Measurements on SiC (phase not stated) find a shear modulus of 187 GPa (ceramic). Measurements on SiC (α, P63mc) find a Young's modulus of 414 GPa (ceramic). r2SCAN+rVV10 predicts that 2H-SiC [P63mc] has a shear modulus G of 201 GPa and a Young's modulus (Y) of 467 GPa.
DFT-r2SCAN predicts that Ba2SiSe4 [P21/m, monoclinic] has a shear modulus G of 15 GPa and a Young's modulus (Y) of 38 GPa.
r2SCAN+rVV10 gives In32SiP31 [P-43m, cubic] a shear modulus G of 29 GPa and a Young's modulus (Y) of 77 GPa.
r2SCAN+rVV10 gives Zn2GaO2N [Cmc21, orthorhombic] a shear modulus G of 59 GPa and a Young's modulus (Y) of 158 GPa.
DFT-r2SCAN gives kotulskite (PdTe) a shear modulus G of 20 GPa and a Young's modulus (Y) of 56 GPa.
r2SCAN+rVV10 predicts that CdZn4Se4S [Imm2] has a shear modulus G of 27 GPa and a Young's modulus (Y) of 70 GPa.
DFT-r2SCAN gives SmNiSi3 [I4mm, tetragonal] a shear modulus G of 70 GPa and a Young's modulus (Y) of 176 GPa.
r2SCAN+rVV10 predicts that LaAlGe [I41md, tetragonal] has a shear modulus G of 56 GPa and a Young's modulus (Y) of 135 GPa.
r2SCAN+rVV10 predicts that CuGa2AsTe2 [Cm, monoclinic] has a shear modulus G of 32 GPa and a Young's modulus (Y) of 83 GPa.
r2SCAN+rVV10 gives Cu8Ge [I4/mmm, tetragonal] a shear modulus G of 50 GPa and a Young's modulus (Y) of 137 GPa.
DFT-r2SCAN gives ZnTa2N4 [Fd-3m, cubic] a shear modulus G of 128 GPa and a Young's modulus (Y) of 322 GPa.
In experiments on ScAl3 (Pm-3m), the shear modulus is 68 GPa (L1_2, 298 K) and the Young's modulus is 166 GPa (295 K). r2SCAN+rVV10 gives L12 ScAl3 a shear modulus G of 82 GPa and a Young's modulus (Y) of 191 GPa.